Simulation summary

compound	symmetry	system	method	volume [Å³/atom]	expt.
radium niobium oxide (RaNb2O6)	Pbam	-	r2SCAN	14.3	-
zirconium iron germanide (ZrFe3Ge2)	P63/mmc	-	r2SCAN	14.6	-
SSeZn2	P-4m2	-	r²SCAN+rVV10	20.8	-
scandium silicide (ScSi2)	Cmcm	-	r2SCAN	16.8	ScSi2 (P6/mmm): volume 14.97 Å³/atom (diffraction)
Mg7Pd2Ga2 intermetallic	C2/m	-	r2SCAN	18.6	-
AgTe5	P-1	-	r²SCAN+D4	30.2	-
Hf3Zn2Ga10Al intermetallic	C2	-	r²SCAN+rVV10	16.6	-
silver indium gallium sulfide (Ag2InGaS4)	I-4	-	r2SCAN	23.1	-
orthorhombic perovskite O3ScY	-	nonmagnetic calculation	r²SCAN+U+rVV10	12.2	-
CsCl-type RhIn	Pm-3m	-	r2SCAN	16.4	volume 16.32 Å³/atom (diffraction)
Pb2CdO2Cl2	C2/m	-	r²SCAN+rVV10	21.4	-
NSi3Ta5	P63/mcm	-	r2SCAN	14.3	-
BeBr24Cs16Hg7I8	Cm	-	HSEsol	42.2	-
palladium selenide (Pd5Se2)	C2/c	-	r²SCAN+rVV10	16.2	-
Ba12PtAu6 intermetallic	R-3	-	r2SCAN	43.5	-
scandium vanadium oxide (Sc3VO6)	Ia-3	-	r2SCAN	11.5	-
rhenium iron phosphide (ReFe15P64)	C2	-	r2SCAN	14.2	-
potassium copper vanadium sulfide (KCu2VS4)	Ama2	-	HSE06	23.0	-
strontium iron oxide (Sr8Fe8O23)	I4/mmm	-	r²SCAN+U	11.8	volume 11.79 Å³/atom (diffraction)
Mg4PdIn8Sn3As16	I-4m2	-	r2SCAN	27.6	-
yttrium bismuth telluride (Y5BiTe5)	Cm	-	r²SCAN+rVV10	31.4	-
lithium barium tantalum oxide (Li2BaTa2O7)	I4/mmm	-	r²SCAN+rVV10	11.9	-
CsCl-type AgZn	-	-	r2SCAN	15.5	volume 15.72 Å³/atom (diffraction)
Bi5F7O4	Aea2	-	r2SCAN	14.8	-